{"compound": "wurtzite zinc oxide", "space_group": "P63mc", "method": "PET-MAD-S 1.6 (machine-learned potential)", "elastic constant C44 [GPa]": 37.50, "isotropic Poisson ratio (VRH)": 0.373, "longitudinal sound velocity vl (polycrystalline) [km s⁻¹]": 5.957, "shear sound speed (polycrystalline) [km s⁻¹]": 2.679, "Debye temperature ΘD from the average sound velocity [K]": 395.2, "measured": "C44 = 42.47 GPa (single crystal, 300 K), Poisson's ratio = 0.35 (wurtzite, single crystal, average computed from measured stiffnesses), longitudinal speed of sound = 6350 m/s, transverse speed of sound = 2.803 km/s (zincite, polycrystal, 298 K, 99% dense, ultrasonic interferometry), Debye temperature = 419 K (298 K, from elastic constants, sound velocities)"}
{"compound": "Zr2WMo3N6", "space_group": "P3m1", "method": "PET-OMat-S (machine-learned potential)", "elastic constant C44 [GPa]": 238.1, "isotropic Poisson ratio (VRH)": 0.231, "longitudinal sound velocity vl (polycrystalline) [km s⁻¹]": 7.624, "shear sound speed (polycrystalline) [km s⁻¹]": 4.510, "Debye temperature ΘD from the average sound velocity [K]": 673.0}
{"compound": "Sc4GaN5", "space_group": "R-3m", "method": "MACE-MPA-0+D3(BJ) (machine-learned potential)", "elastic constant C44 [GPa]": 131.2, "isotropic Poisson ratio (VRH)": 0.226, "longitudinal sound velocity vl (polycrystalline) [km s⁻¹]": 9.173, "shear sound speed (polycrystalline) [km s⁻¹]": 5.457, "Debye temperature ΘD from the average sound velocity [K]": 813.3}
{"compound": "In3PAsSb", "space_group": "P3m1", "method": "PET-OMAD-S (machine-learned potential)", "elastic constant C44 [GPa]": 20.05, "isotropic Poisson ratio (VRH)": 0.309, "Vickers hardness HV from an empirical formula [GPa]": 3.411, "longitudinal sound velocity vl (polycrystalline) [km s⁻¹]": 3.884, "shear sound speed (polycrystalline) [km s⁻¹]": 2.043, "Debye temperature ΘD from the average sound velocity [K]": 220.7}